Computed values

compound & space group & case & theory & average volume per atom [A^3/atom] & experiment \\
\hline
V2Fe & P-3m1 & - & DFT-r2SCAN & 12 & - \\
C$_{5}$H$_{6}$O$_{2}$ & P2$_{1}$/c, #14 & at 1.5 GPa & HSE06+D3(BJ) & 8 & C5H6O2 (P21/c) at ambient pressure: volume 9.14 Å³/atom (163 K, diffraction) \\
La$_{2}$PtLi & Pmc2$_{1}$, #26 & - & DFT-PBEsol & 25 & - \\
rock-salt CdS & Fm-3m, #225 & at 5 GPa & DFT-HSE06 & 19 & CdS (F-43m) at ambient pressure: volume 24.81 Å³/atom (diffraction) \\
La3Mg4Lu & P4/mmm & - & DFT-HSE06 & 30 & - \\
TiNi$_{3}$ & R-3m, #166 & - & DFT-r2SCAN & 11 & TiNi3 (P63/mmc): volume 11.67 Å³/atom (diffraction) \\
AlGa$_{5}$N$_{5}$As & P3m1, #156 & - & r2SCAN+rVV10 & 13 & - \\
C$_{12}$H$_{12}$O$_{4}$ & C2/m, #12 & at 1.5 GPa & rVV10 & 8 & C12H12O4 (C2/m) at ambient pressure: volume 9.20 Å³/atom (293 K, diffraction) \\
LaCe$_{2}$Sn$_{3}$Bi$_{6}$ & C2/m, #12 & - & DFT-PBEsol & 28 & - \\
Li$_{3}$SeH & Pm-3m, #221 & +0.5% biaxial strain in the (111) plane & SG4 & 12 & - \\
LiMg2La & Fm-3m & - & DFT-PBEsol & 26 & - \\
CsRbCu$_{2}$SSe & Amm2, #38 & - & PET-MAD-S 1.6+D3(BJ) (machine-learned potential) & 33 & - \\
Pb$_{2}$HgS$_{2}$Br$_{2}$ & C2/m, #12 & - & SCAN+rVV10 & 30 & - \\
AgInTe2 & I-42d & - & DFT-HSE06 & 34 & volume 33.02 Å³/atom (diffraction) \\
Fe2PtPd3Ni2 & Pmmm & - & DFT-r2SCAN & 13 & - \\
Zr2CrAg & P4/mmm & - & DFT-PBEsol & 18 & - \\
Ni$_{2}$Pd$_{2}$Si & Cmmm, #65 & - & DFT-PBEsol & 13 & - \\
SnTe$_{3}$ & P4/nmm, #129 & started as P4/nmm & DFT (LDA) & 31 & - \\
CaRuCuSi2 & F222 & I-4m2 order & MACE-MPA-0 (machine-learned potential) & 17 & - \\
TiAu4 & Pnma & - & PET-MAD-S 1.6 (machine-learned potential) & 17 & - \\
BeZn$_{4}$S$_{3}$Se$_{2}$ & R3m, #160 & - & MACE-MPA-0 (machine-learned potential) & 20 & - \\
Au$_{2}$Al$_{3}$Zn & Pn-3m, #224 & - & optB88-vdW & 19 & - \\
Nb$_{5}$CN$_{4}$ & R-3m, #166 & - & DFT-PBEsol & 11 & - \\
CoPd$_{4}$Ni$_{2}$Cu & P4mm, #99 & +2% biaxial strain in the (001) plane & EAM (force field) & 13 & - \\